{"formula": "SnSi₅C₃Ge₃", "sg": "Cm, no. 8", "xc": "SevenNet-0 (machine-learned potential)", "mean atomic volume [A^3/atom]": 16}
{"formula": "hexagonal InGaO₃", "sg": "P6₃/mmc, no. 194", "xc": "r2SCAN+rVV10", "calculated direct gap E_g,dir [eV]": 2.369, "observed": "InGaO3 (β-Ga2O3 type, C2/m): band gap 3.3 eV (approximate)"}
{"formula": "HfSn3S8", "sg": "R-3m", "case": "+0.5% biaxial strain in the (0001) plane", "xc": "PBEsol", "mean atomic volume [A^3/atom]": 23}
{"formula": "Cd2HgS2Se", "sg": "P3m1", "case": "-0.8% biaxial strain in the (0001) plane", "xc": "PBE", "mean atomic volume [A^3/atom]": 27}
{"formula": "Ir3Al4", "sg": "C2/m", "xc": "PBE", "calculated electronic band gap [eV]": 0.0}
{"formula": "NaCl-type stannous sulfide", "xc": "LDA", "mean atomic volume [A^3/atom]": 23, "observed": "volume 24.39 Å³/atom (diffraction)"}
{"formula": "AgCu₂In", "sg": "F4̄3m, no. 216", "xc": "r2SCAN", "remark": "doubtful: it includes the strain energy of another functional's geometry", "ΔE_f [eV atom⁻¹]": 0.1}
{"formula": "diamond-cubic germanium", "sg": "Fd3̄m, no. 227", "case": "P = 1.5 GPa", "xc": "LDA", "mean atomic volume [A^3/atom]": 22, "observed": "Ge (Fd-3m) at ambient pressure: volume 22.63 Å³/atom (298 K, diffraction)"}
{"formula": "Pb₂GeSe₃", "sg": "P3m1, no. 156", "case": "ordered, space group P3m1, 17% unlike pairs", "xc": "PBEsol", "remark": "doubtful: the cells may differ in a second way, such as a distortion that only some of them made, so their differences needn't come from the stated change", "configurational energy relative to the ordered P3̄m1 structure containing 33% unlike pairs [meV/atom]": 1.346}
{"formula": "MoW₃S₆Se₂", "sg": "Cm, no. 8", "case": "+0.8% [001] uniaxial strain", "xc": "PBE+D3(BJ)", "a-axis lattice constant [Å]": 25.15, "unit-cell parameter b [Å]": 3.178, "c lattice constant [Å]": 5.557, "crystallographic density D_x [g/cc]": 7.649, "mean nearest-neighbour distance [Å]": 2.427, "d_min(S–first shell) [Å]": 2.400}
{"formula": "Si₃Sb₄", "sg": "P6₃/m, no. 176", "xc": "PET-OMAD-S (machine-learned potential)", "remark": "without LO-TO splitting", "highest Γ-point phonon frequency [1/cm]": 334}
{"formula": "In₂Ga₂Sb₃P", "sg": "R3m, no. 160", "xc": "r2SCAN+D4", "mean atomic volume [A^3/atom]": 29}
{"formula": "germanium(IV) selenide", "case": "ultrathin sheet, strained +0.8% along both in-plane axes", "xc": "HSE06", "calculated electronic band gap [eV]": 0.6}
{"formula": "MgAlSi", "sg": "P4/nmm", "xc": "rev-vdW-DF2", "density of states within about 0.2 eV of the Fermi energy [states/eV per atom]": 0.350}
{"formula": "CaGa2P2", "sg": "P63/mmc", "xc": "r2SCAN", "mean atomic volume [A^3/atom]": 21}
{"formula": "Na3Fe3GeO8", "sg": "P2/m", "xc": "PBEsol", "magnetization M [μ_B/atom]": 0.5}
{"formula": "MgPbS₂", "sg": "Pmmn, no. 59", "xc": "PBE+D3(BJ)", "directionally averaged hole effective mass (harmonic mean) [mₑ]": 0.388}
{"formula": "Mg₂CdHg₃O₆", "sg": "R3, no. 146", "case": "+1% biaxial strain parallel to (0001)", "xc": "PBEsol", "E_strained − E_unstrained [meV/atom]": 0.884, "mean in-plane normal stress in the tension-positive convention [GPa]": 0.940}
{"formula": "ordered InTe₀.₅Se₀.₅", "case": "ultrathin sheet, strained +1% along both in-plane axes", "xc": "r2SCAN", "directionally averaged hole effective mass (harmonic mean) [mₑ]": 0.702, "E_strained − E_unstrained [meV/atom]": 0.997, "average in-plane stress (tensile positive) [N/m]": 0.314}
{"formula": "ordered PbS₀.₅Se₀.₅", "sg": "R3̄m, no. 166", "xc": "PBE", "mean atomic volume [A^3/atom]": 28}
{"formula": "CaMnSnO₄", "sg": "Imma, no. 74", "case": "+2% [100] uniaxial strain", "xc": "PBE", "remark": "doubtful", "density of states within about 0.4 eV of the Fermi energy [states/eV per atom]": 0.091, "spin polarization around the Fermi energy [%]": 61.44}
{"formula": "Cs₂SiTe₄", "sg": "P1̄, no. 2", "xc": "PET-MAD-S 1.6 (machine-learned potential)", "ΔE_f [eV atom⁻¹]": -0.8}
{"formula": "AuCo₄Al₅", "sg": "Cm, no. 8", "xc": "EAM (force field)", "remark": "doubtful: it relaxed to a cell whose proportions differ from the given one's by over 8%", "lowest Γ-point phonon frequency excluding acoustic modes (imaginary reported as negative) [1/cm]": -28.17}
{"formula": "NaPt₂S₃", "sg": "R3̄m, no. 166", "xc": "PBEsol", "mean atomic volume [A^3/atom]": 20}
{"formula": "C54 TiGe2", "sg": "Fddd", "xc": "r2SCAN", "remark": "doubtful", "density of states at the Fermi energy [states/eV per atom]": 0.331}
{"formula": "ZnAl", "sg": "R3̄m, no. 166", "case": "+3% biaxial strain parallel to (0001)", "xc": "PBE+D3", "remark": "without LO-TO splitting", "highest Γ-point phonon frequency [1/cm]": 307}
{"formula": "In₄AlP₃Sb₂", "sg": "Cm, no. 8", "xc": "PET-OMat-S+D3(BJ) (machine-learned potential)", "remark": "without LO-TO splitting", "highest Γ-point phonon frequency [1/cm]": 404}
{"formula": "GaAlPAs", "sg": "Pmm2, no. 25", "case": "-2.4% [010] uniaxial strain", "xc": "PET-OMAD-S (machine-learned potential)", "E_strained − E_unstrained [meV/atom]": 4.283, "σ (uniaxial, tension positive) [GPa]": -2.677}
{"formula": "PdPt₂Co₃O₆", "sg": "C2/m, no. 12", "xc": "PET-OMat-S (machine-learned potential)", "mean atomic volume [A^3/atom]": 10}
{"formula": "Ga₂AlN₃", "sg": "P3m1, no. 156", "case": "+2.25% shear deformation between [11̄00] and [0001]", "xc": "LDA", "directionally averaged hole effective mass (harmonic mean) [mₑ]": 0.453}
{"formula": "ordered Si₀.₇₅Ge₀.₂₅", "sg": "P3m1, no. 156", "case": "P = 1.5 GPa", "xc": "PBEsol", "mean atomic volume [A^3/atom]": 20}
{"formula": "Sn₄ZnSe₅", "sg": "I4/mmm, no. 139", "case": "P = 1 GPa", "xc": "r2SCAN", "density of states within about 0.2 eV of the Fermi energy [states/eV per atom]": 0.063}